First-principles data

[DFT (LDA)] rock-salt PbSe (Fm-3m), (110) surface, 13.1 Å film: specific surface energy = 0.49 J m⁻²
[DFT-PBE] WMo (Cmme), (010) surface, 8.9 Å film: vacuum work function = 4.66 eV
[DFT-r2SCAN] Ir₂PtNiSi₄ (Pm), substitutional Sb on the Si site (site 2 of 4), 1 out of 16: N(E) within ~0.4 eV of E_F = 0.236 states/eV per atom
[PET-OMat-S (machine-learned potential)] Li₂HfVO₄ (P4/mmm): elastic stiffness c44 = 90.81 GPa, isotropic Poisson ratio (VRH) = 0.254
[DFT (LDA)] NiAs-type SnCu (P63/mmc), neutral Sn vacancy, 32-atom cell: N(E) within ~0.4 eV of E_F = 0.353 states/eV per atom
[DFT-PBEsol] In3GaP3Sb (Pmm2): unit-cell parameter a = 4.174 angstrom, cell parameter along the b axis = 8.423 angstrom, unit-cell edge length c = 5.901 angstrom
[DFT-PBEsol] K₄HgP₂ (R3̄m), substitutional Ba on the K site (9-fold site), 25% Ba-doped, under +0.8% (0001) epitaxial strain: unit-cell parameter a = 5.654 angstrom, unit-cell edge length c = 27.74 angstrom, average of the 9 shortest interatomic distances from the doping site = 3.634 angstrom, atomic volume change ΔΩ/Ω_0 = 3.470 %
[DFT-r2SCAN] Cu₂AlInF₈ (Immm): magnetic moment per atom = 0.01 μB/atom
[DFT (LDA)] ZrSnS₄ (P2/m), free-standing 2D crystal, 2 monolayers (remark: doubtful): vacuum work function = 6.65 eV
[DFT-PBE] (001)-oriented Sc₂AlN₃ surface (Immm), d_slab = 13.9 Å: specific surface energy = 2.58 J m⁻²
[MS2] Sn₂SiGe₃ (P3m1): N(E) within ~0.4 eV of E_F = 0.053 states/eV per atom
[PET-OMAD-S (machine-learned potential)] (101̄0)-oriented Sr₂MgH₆ surface (P3̄m1), d_slab = 18.7 Å: specific surface energy = 0.69 J m⁻²
[DFT-PBEsol] (010)-oriented AuCuIn₂O₄ surface (C2/m), d_slab = 6.6 Å: specific surface energy = 0.92 J m⁻²
[r2SCAN+rVV10] Bi4V4O15Cl (P1): highest spin magnetic moment among all atomic sites = 0.685 Bohr magnetons
[DFT-PBE] SnSiGe2 (R3m), (11-20) surface, 6.3 Å film, hydrogen-capped: ionization potential (IP) = 4.74 eV
[DFT-PBEsol] TiCd (P4/nmm) (remark: doubtful): ⟨v_F⟩ = 3.744 10⁵ m/s
[DFT-PBEsol] I-AuBr: mean atomic volume = 27.9 Å3/atom; vs measured: volume = 27.85 Å³/atom (diffraction)
[DFT-PBEsol] BaCu₂As₂ (I4/mmm): formation energy = -0.54 eV/atom
[DFT-r2SCAN] (111)-oriented cubic Ca₂Si surface, d_slab = 8.3 Å: specific surface energy = 0.55 J m⁻²
[DFT-PBE] BaCd₂P₂ (P3̄m1), neutral P monovacancy, 30-atom supercell, elemental reference states (remark: doubtful): formation enthalpy = 2.12 eV
[DFT-PBEsol] CdBe4Se5 (I-4m2), (100) surface, 5.6 Å film: ionization potential (IP) = 5.12 eV
[HSE06@PBE] chalcopyrite LiInSe2 (I-42d), (110) surface, 8.4 Å film: calculated energy band gap = 2.76 eV; vs measured: bulk LiInSe2 (orthorhombic, Pna21): band gap = 2.86 eV (direct)
[DFT (LDA)] VTiCN (R3m), (11-20) surface, 7.3 Å film: vacuum work function = 4.04 eV
[DFT-PBEsol] Sc₃In₂GaN₆ (P3m1): elastic stiffness c33 = 126.7 GPa, elastic stiffness c44 = 63.45 GPa, highest Γ-point phonon frequency of the simulation cell = 655.7 1/cm, energy relative to the composition-weighted average of ScInN₂ and ScGaN₂ in their P3m1 forms = 14.47 meV per atom
[DFT-PBE] (112̄0)-oriented InGa₂SbAs₂ surface (P3m1), d_slab = 10.7 Å: specific surface energy = 0.43 J m⁻²
[HSEsol] (100)-oriented rutile TiO₂ surface (P4₂/mnm), d_slab = 11.5 Å: electron affinity (EA) = 5.13 eV; vs measured: TiO2 (rutile, P42/mnm): electron affinity = 4 eV (single crystal, derived from Au barrier height, assuming effective mass 9 m0, Au Schottky barrier)
[DFT-PBEsol] NbMoCN (P3m1), neutral Nb monovacancy, supercell of 36 atoms: avg. 1NN radial relaxation around the defect (+ outward, − inward) = 0.059 angstrom, max. displacement of host atoms = 0.087 angstrom
[DFT-PBEsol] (112̄0)-oriented Li₂SnN₂ surface (P3̄m1), d_slab = 4.9 Å: specific surface energy = 1.63 J m⁻²
[DFT-r2SCAN] Ag₂Ti₃TeP₆O₂₄ (R3), neutral Ti interstitial, supercell of 36 atoms: total magnetic moment per cell = 4 Bohr magnetons, highest spin magnetic moment among all atomic sites = 0.944 Bohr magnetons
[DFT-PBEsol] NiSi, (001)-oriented slab, ≈8-Å-thick layer: N(E) within ~0.2 eV of E_F = 0.528 states/eV per atom
[DFT-PBEsol] Y2Sc3N5 (C2/m): formation energy = -1.95 eV/atom
[DFT-PBEsol] Ca₄Hf₃ZrS₁₂ (Pm): unit-cell parameter a = 8.207 angstrom, cell parameter along the b axis = 3.679 angstrom, unit-cell edge length c = 13.78 angstrom